Within vdW-DF-C09, tetragonal HfZrN2 in P4/mmm (remark: doubtful: it includes the strain energy of another functional's geometry) is found to have an enthalpy of formation of -2.24 eV atom⁻¹.
Within PBEsol, orthorhombic WMo in Ama2 ((010) plane strained biaxially by +1.2%) is found to have a unit cell dimension a of 5.059 Å, a unit-cell parameter b of 7.022 Å, a unit-cell parameter c of 7.188 Å, a ρ of 14.55 g/cm³, an average nearest-neighbor distance of 2.583 Å and a d_min(Mo–first shell) of 2.512 Å.
Within PBE0, Ba2ZrSnO6 in Fm-3m (on the lattice of Ba2TiSnO6) is found to have a calculated electronic band gap of 7.00 eV. In the lab, unstrained BaZr0.5Sn0.5O3 (alloy, Pm-3m) shows a band gap of 4.2 eV (UV-vis diffuse reflectance at room temperature).
monoclinic ZrTi5N6 in C2/m ((001) plane strained biaxially by -1%) was studied in PET-OMat-S (machine-learned potential), where its cell volume per atom equals 9.9 Å^3/atom.
rhombohedral In2GaAlS6 in R3 was studied in PBE+D3(BJ), where its calculated minimum direct band gap equals 0.842 eV.
hexagonal ZnO (zinc(II) oxide) in P63mc was studied in SevenNet-l3i5 (machine-learned potential), where its compression modulus equals 134 GPa. Measurements on ZnO (wurtzite (B4), P63mc) find a bulk modulus of 144 GPa (ultrasonic pulse technique).
Within PET-OMAD-S (machine-learned potential), tetragonal Ni5Zn2Al3 in P4/mmm ((100) plane strained biaxially by +2%) is found to have a cell volume per atom of 11.7 Å^3/atom.
hexagonal Be5Zr in P6/mmm was studied in vdW-DF-cx (remark: doubtful: the result may have an error that comes from the set-up or the analysis), where its C44 equals 160.3 GPa, its Poisson's ratio (Hill) equals 0.116, its polycrystalline longitudinal elastic wave velocity v_l equals 8.789 km s⁻¹, its S-wave velocity of the polycrystalline material equals 5.795 km s⁻¹ and its θ_D from the mean sound velocity equals 864.1 K.